Crystal & Space group & Case & observed & Functional & Remark & Result \\
\hline
CaAsN & P2_1/m & - & - & PBEsol & - & lattice parameter along the a axis 4.996 Å; b 3.920 Å; lattice constant c 5.548 Å; ρ_calc 3.975 g/cm3; nearest-neighbor distance averaged over all atoms 1.983 Å; conventional unit-cell parameter β 97.30 ° \\
W3MoSe2Te6 & P3m1 & +2.4% uniaxial strain along [1-100] & - & r2SCAN+rVV10 & - & lattice parameter along the a axis 3.533 Å; lattice constant c 27.79 Å; ρ_calc 8.808 g/cm3; nearest-neighbor distance averaged over all atoms 2.676 Å; shortest W–neighbor distance in the first coordination shell 2.572 Å; longest W bond length in the first coordination shell 2.729 Å \\
WMoRh6 & P-6m2 & - & - & r2SCAN & - & lattice parameter along the a axis 5.463 Å; lattice constant c 4.340 Å; ρ_calc 13.29 g/cm3; nearest-neighbor distance averaged over all atoms 2.681 Å \\
Ta2Si & I4/mcm & +1.5% biaxial strain in the (001) plane & unstrained Ta2Si (C16, I4/mcm): density 13.5 g/cm³ (calculated from lattice constants); unstrained Ta2Si (tetragonal, I4/mcm): a = 6.157 Å & r2SCAN & - & lattice parameter along the a axis 6.264 Å; lattice constant c 4.990 Å; ρ_calc 13.23 g/cm3; nearest-neighbor distance averaged over all atoms 2.601 Å; shortest Ta–neighbor distance in the first coordination shell 2.654 Å; longest Ta bond length in the first coordination shell 3.313 Å \\
VRhSb & F-43m & at 5 GPa & - & r2SCAN & - & lattice parameter along the a axis 5.985 Å; ρ_calc 8.539 g/cm3; nearest-neighbor distance averaged over all atoms 2.592 Å; shortest V–neighbor distance in the first coordination shell 2.592 Å; longest V bond length in the first coordination shell 2.592 Å; volumetric strain -2.976 % \\
PtNiGeSi & Pmm2 & at 2.5 GPa & - & r2SCAN & - & lattice parameter along the a axis 3.351 Å; b 3.377 Å; lattice constant c 4.835 Å; ρ_calc 10.76 g/cm3; nearest-neighbor distance averaged over all atoms 2.342 Å; shortest Pt–neighbor distance in the first coordination shell 2.354 Å \\
Mg3ZnO4 & C2/m & at 1.5 GPa & - & r2SCAN & - & lattice parameter along the a axis 9.856 Å; b 2.975 Å; lattice constant c 5.148 Å; ρ_calc 4.521 g/cm3; nearest-neighbor distance averaged over all atoms 2.093 Å; shortest Mg–neighbor distance in the first coordination shell 2.085 Å \\
ε-InSe & P-6m2 & - & a = 4.005, c = 16.64 Å (X-ray diffraction); InSe (phase not stated): density 5.55 g/cm³ & HSE06+D3 & - & lattice parameter along the a axis 4.028 Å; lattice constant c 17.12 Å; ρ_calc 5.352 g/cm3; nearest-neighbor distance averaged over all atoms 2.640 Å; shortest In–neighbor distance in the first coordination shell 2.639 Å; longest In bond length in the first coordination shell 2.789 Å \\
TaSiAs & P4/nmm & - & a = 3.499, c = 7.857 Å (tetragonal) & PBEsol & - & lattice parameter along the a axis 3.480 Å; lattice constant c 7.854 Å; ρ_calc 9.917 g/cm3; nearest-neighbor distance averaged over all atoms 2.596 Å \\
MgZn4SeTe4 & Imm2 & - & - & r2SCAN & - & lattice parameter along the a axis 4.308 Å; b 4.310 Å; lattice constant c 30.50 Å; ρ_calc 5.132 g/cm3; nearest-neighbor distance averaged over all atoms 2.617 Å; shortest Zn–neighbor distance in the first coordination shell 2.519 Å \\
Al6N5P & P31m & -2.4% biaxial strain in the (0001) plane & - & r2SCAN & - & lattice parameter along the a axis 5.462 Å; lattice constant c 5.226 Å; ρ_calc 3.233 g/cm3; nearest-neighbor distance averaged over all atoms 1.908 Å; shortest Al–neighbor distance in the first coordination shell 1.847 Å; longest Al bond length in the first coordination shell 1.937 Å \\
LaNiSi & Fdd2 & - & - & r2SCAN & - & lattice parameter along the a axis 5.925 Å; b 5.928 Å; lattice constant c 13.96 Å; ρ_calc 6.115 g/cm3; nearest-neighbor distance averaged over all atoms 2.597 Å; average distance between Ni and its 3 nearest neighbours 2.374 Å \\
Ga3P2Sb & I-4m2 & at 1.5 GPa & - & r2SCAN & - & lattice parameter along the a axis 3.988 Å; lattice constant c 16.92 Å; ρ_calc 4.849 g/cm3; nearest-neighbor distance averaged over all atoms 2.414 Å; shortest Sb–neighbor distance in the first coordination shell 2.569 Å; longest Sb bond length in the first coordination shell 2.569 Å \\
Y2H2SeS3 & Pm & +1.5% uniaxial strain along [010] & - & r2SCAN+D3(BJ) & - & lattice parameter along the a axis 5.496 Å; b 4.113 Å; lattice constant c 7.831 Å; ρ_calc 3.330 g/cm3; nearest-neighbor distance averaged over all atoms 2.049 Å; shortest Se–neighbor distance in the first coordination shell 2.750 Å \\
TaMoSSe3 & P3m1 & - & - & r2SCAN+D3(BJ) & - & lattice parameter along the a axis 3.343 Å; lattice constant c 12.78 Å; ρ_calc 7.328 g/cm3; nearest-neighbor distance averaged over all atoms 2.519 Å \\
α-AgAlO2 & - & - & a = 2.887, c = 18.316 Å (3-layer polytype, powder XRD) & r2SCAN & - & lattice parameter along the a axis 2.879 Å; lattice constant c 18.38 Å; ρ_calc 6.298 g/cm3; nearest-neighbor distance averaged over all atoms 1.965 Å; minimum nearest-neighbour distance for Ag 2.110 Å \\
InAl4P3As2 & R3m & at 1.5 GPa & - & r2SCAN & - & lattice parameter along the a axis 3.965 Å; lattice constant c 48.59 Å; ρ_calc 3.504 g/cm3; nearest-neighbor distance averaged over all atoms 2.388 Å \\
ZrWC & P-62m & - & - & r2SCAN & - & lattice parameter along the a axis 6.548 Å; lattice constant c 3.257 Å; ρ_calc 11.82 g/cm3; nearest-neighbor distance averaged over all atoms 2.431 Å \\
TlF & P4/nmm & - & a = 3.783, c = 6.123 Å (diffraction); TlF (orthorhombic, Pbcm): density 8.36 g/cm³ & r2SCAN+rVV10 & - & lattice parameter along the a axis 3.643 Å; lattice constant c 6.131 Å; ρ_calc 9.120 g/cm3; nearest-neighbor distance averaged over all atoms 2.421 Å; average distance between Tl and its 5 nearest neighbours 2.636 Å \\
ScCuSi & P6_3/mmc & -1.6% biaxial strain in the (0001) plane & unstrained ScCuSi (TiNiSi type, Pnma): density 4.81 g/cm³ (X-ray density, X-ray diffraction) & r2SCAN & - & lattice parameter along the a axis 3.973 Å; lattice constant c 6.906 Å; ρ_calc 4.806 g/cm3; nearest-neighbor distance averaged over all atoms 2.486 Å; shortest Sc–neighbor distance in the first coordination shell 2.871 Å; longest Sc bond length in the first coordination shell 2.871 Å \\
MoPd4 & I4/m & +3% biaxial strain in the (001) plane & - & r2SCAN & - & lattice parameter along the a axis 6.392 Å; lattice constant c 3.700 Å; ρ_calc 11.46 g/cm3; nearest-neighbor distance averaged over all atoms 2.706 Å; shortest Pd–neighbor distance in the first coordination shell 2.706 Å; longest Pd bond length in the first coordination shell 2.946 Å \\
Cu2AlGaTe4 & I-4 & - & - & HSE06 & - & lattice parameter along the a axis 6.068 Å; lattice constant c 12.02 Å; ρ_calc 5.511 g/cm3; nearest-neighbor distance averaged over all atoms 2.609 Å \\
TiRh2Sn & Fmmm & - & - & r2SCAN & - & lattice parameter along the a axis 5.826 Å; b 5.827 Å; lattice constant c 7.311 Å; ρ_calc 9.965 g/cm3; nearest-neighbor distance averaged over all atoms 2.754 Å; average distance between Rh and its 12 nearest neighbours 2.807 Å \\
Cs4H2ClBr & P2/m & at 6 GPa & - & HSE06 & - & lattice parameter along the a axis 7.853 Å; b 4.221 Å; lattice constant c 7.351 Å; ρ_calc 4.650 g/cm3; nearest-neighbor distance averaged over all atoms 2.966 Å; ⟨d⟩ from the Cs site to its 6 NNs 3.088 Å \\
body-centered cubic Ba & - & - & a = 5.019 Å (bcc, 293 K), density 3.58 g/cm³ (bcc) & r2SCAN & - & lattice parameter along the a axis 5.069 Å; ρ_calc 3.501 g/cm3; nearest-neighbor distance averaged over all atoms 4.390 Å; shortest Ba–neighbor distance in the first coordination shell 4.390 Å; longest Ba bond length in the first coordination shell 4.390 Å \\
Ti4VPd3 & P4/mmm & - & - & r2SCAN & - & lattice parameter along the a axis 2.914 Å; lattice constant c 14.45 Å; ρ_calc 7.599 g/cm3; nearest-neighbor distance averaged over all atoms 2.725 Å \\
Al5N2P2Sb & R3m & - & - & r2SCAN & - & lattice parameter along the a axis 3.598 Å; lattice constant c 46.42 Å; ρ_calc 3.318 g/cm3; nearest-neighbor distance averaged over all atoms 2.120 Å; shortest Al–neighbor distance in the first coordination shell 1.859 Å; longest Al bond length in the first coordination shell 2.355 Å \\
Mg4ZnAl & I422 & - & - & r2SCAN & doubtful: the k-mesh, or the interpolation on it, may be too coarse & lattice parameter along the a axis 6.863 Å; lattice constant c 5.156 Å \\
ScInBiO2 & I4mm & - & - & r2SCAN & - & lattice parameter along the a axis 3.731 Å; lattice constant c 13.13 Å; ρ_calc 7.280 g/cm3; nearest-neighbor distance averaged over all atoms 2.345 Å; shortest Bi–neighbor distance in the first coordination shell 3.347 Å; longest Bi bond length in the first coordination shell 3.794 Å \\
In2TeS & Pmn2_1 & - & - & PBEsol & - & lattice parameter along the a axis 4.194 Å; b 4.687 Å; lattice constant c 11.13 Å; ρ_calc 5.907 g/cm3; nearest-neighbor distance averaged over all atoms 2.628 Å; shortest In–neighbor distance in the first coordination shell 2.540 Å \\
SrCaAu2Ga2 & P-3m1 & - & - & r2SCAN & - & lattice parameter along the a axis 4.563 Å; lattice constant c 7.714 Å; ρ_calc 7.890 g/cm3; nearest-neighbor distance averaged over all atoms 2.846 Å \\
ZnTaVO6 & P1 & +1% biaxial strain in the (001) plane & - & PBEsol & - & lattice parameter along the a axis 3.775 Å; b 5.371 Å; lattice constant c 6.803 Å; ρ_calc 5.011 g/cm3; nearest-neighbor distance averaged over all atoms 1.795 Å; shortest Zn–neighbor distance in the first coordination shell 1.896 Å \\